Simulation summary

h-boron nitride [P63/mmc] was studied in GW (G0W0@LDA), where its calculated smallest valence-to-conduction band gap at the same k-point equals 4.981 eV. Experiment gives BN (hexagonal (h-BN), P63/mmc) a smallest direct gap of 6.45 eV (film, doped, 300 K, photocurrent excitation spectroscopy).
Within PBE, lithium iodide [Fm-3m] is found to have a calculated smallest valence-to-conduction band gap at the same k-point of 4.246 eV. Measurements on it find a band gap of 6.0 eV.
Within revPBE+D3(BJ), trigonal selenium is found to have a calculated smallest valence-to-conduction band gap at the same k-point of 0.368 eV. Experimentally, it has a smallest direct gap of 1.95 eV (at an unstated temperature).
CdZn3S4 [Amm2] was studied in PBE+D4, where its calculated smallest valence-to-conduction band gap at the same k-point equals 1.762 eV. Experimentally, Cd0.25Zn0.75S (alloy, P63mc) has a band gap of 3.2 eV (film, optical absorption).
LuScSi2O7 [C2] was studied in HSEsol, where its calculated smallest valence-to-conduction band gap at the same k-point equals 6.483 eV.
Within HSE03, Ge5Si9 [R3m] (biaxially strained by +1% in the (10-10) plane) is found to have a calculated smallest valence-to-conduction band gap at the same k-point of 1.346 eV.
Ba2CaAs2 [Cmc21] (biaxially strained by +2.4% in the (001) plane) was studied in HSE06@PBE, where its calculated smallest valence-to-conduction band gap at the same k-point equals 1.640 eV.
Within B3LYP, RbSrI3 [Pnma] is found to have a calculated smallest valence-to-conduction band gap at the same k-point of 5.056 eV.
GeSc2Se2Te2 [I-4m2] was studied in r²SCAN, where its calculated smallest valence-to-conduction band gap at the same k-point equals 0.608 eV.
Within PBEsol, CdCl2 [Pbcn] is found to have a calculated smallest valence-to-conduction band gap at the same k-point of 2.485 eV. Experiment gives CdCl2 (R-3m) a band gap of 6.4 eV (single crystal, near-normal-incidence reflectance).
Within GLLB-SC, HfSnO4 [Pmc21] is found to have a calculated smallest valence-to-conduction band gap at the same k-point of 5.440 eV.
MgZn3S2Se2 [P3m1] (uniaxial strain ∥ [1-100]: +2%) was studied in PBE0@PBE, where its calculated smallest valence-to-conduction band gap at the same k-point equals 3.316 eV.
Within PBE0, antimony sulfide [Pnma] (uniaxial strain ∥ [010]: -0.75%) is found to have a calculated smallest valence-to-conduction band gap at the same k-point of 2.438 eV. When unstrained Sb2S3 (Pnma) is measured, the smallest direct gap is 1.72 eV (single crystal, optical absorption).
Within r²SCAN, Pb4S2SeTe [C2/m] is found to have a calculated smallest valence-to-conduction band gap at the same k-point of 0.811 eV.
Within HSE06@PBE, Hf3Zr3N4O6 [Cm] (+1% uniaxial strain along [010]) is found to have a calculated smallest valence-to-conduction band gap at the same k-point of 4.457 eV.
Within PBE, ZnSiN2 [R3m] (at 5 GPa) is found to have a calculated smallest valence-to-conduction band gap at the same k-point of 0.923 eV.
Within GW (G0W0@PBE), ZB indium phosphide (biaxially strained by +1.5% in the (001) plane) is found to have a calculated smallest valence-to-conduction band gap at the same k-point of 1.020 eV. Measurements on InP (F-43m) find a band gap of 1.3 eV (p-type).
Within HSE06, Ca2PH [P-6m2] (P = 6 GPa) is found to have a calculated smallest valence-to-conduction band gap at the same k-point of 2.586 eV.
Within revPBE, MoSSe [P-6m2] is found to have a calculated smallest valence-to-conduction band gap at the same k-point of 0.832 eV.
Hf2ZrTiO8 [P-4m2] was studied in rSCAN, where its calculated smallest valence-to-conduction band gap at the same k-point equals 2.818 eV.
Ga6PAs2Sb3 [Pm] was studied in HSE06 (remark: doubtful: the step to a band edge, which was taken from another method's bands, may not hold here), where its calculated smallest valence-to-conduction band gap at the same k-point equals 0.497 eV.
In2GaAlO6 [R3] was studied in PBEsol, where its calculated smallest valence-to-conduction band gap at the same k-point equals 2.265 eV.
SnSi7 [P-4m2] was studied in GFN1-xTB (tight binding) (remark: doubtful: the gap is so narrow that the bands may be crossed or inverted), where its calculated smallest valence-to-conduction band gap at the same k-point equals 0.428 eV.
Within r²SCAN, zinc-blende gallium antimonide is found to have a calculated smallest valence-to-conduction band gap at the same k-point of 0.495 eV. Experimentally, GaSb (F-43m) has a band gap of 0.67 eV (zincblende, 300 K).
Sr2ZrTiO6 [Fm-3m] (same cell size and shape as Ba2ZrTiO6) was studied in GW (G0W0@PBE), where its calculated smallest valence-to-conduction band gap at the same k-point equals 3.697 eV.
Within HSE06, AgO4I [I-42m] (biaxially strained by +1% in the (001) plane) is found to have a calculated smallest valence-to-conduction band gap at the same k-point of 2.313 eV.
BaPbSr2Hf4O12 [I4/mmm] (P = 10 GPa) was studied in PBE0@PBE, where its calculated smallest valence-to-conduction band gap at the same k-point equals 6.085 eV.
Within B3LYP, BaSrZrTiO6 [F-43m] is found to have a calculated smallest valence-to-conduction band gap at the same k-point of 4.229 eV.
SrSnO2 [P4mm] was studied in HSEsol, where its calculated smallest valence-to-conduction band gap at the same k-point equals 2.020 eV.
Ga3PAsSb [Imm2] was studied in GW (G0W0@PBEsol), where its calculated smallest valence-to-conduction band gap at the same k-point equals 1.131 eV.
Within PBE, ScInGa2O6 [R3] (biaxially strained by -0.75% in the (0001) plane) is found to have a calculated smallest valence-to-conduction band gap at the same k-point of 3.075 eV.
zinc-blende hafnium carbide was studied in PBE0@PBE (remark: doubtful: the step to a band edge, which was taken from another method's bands, may not hold here), where its calculated smallest valence-to-conduction band gap at the same k-point equals 1.691 eV.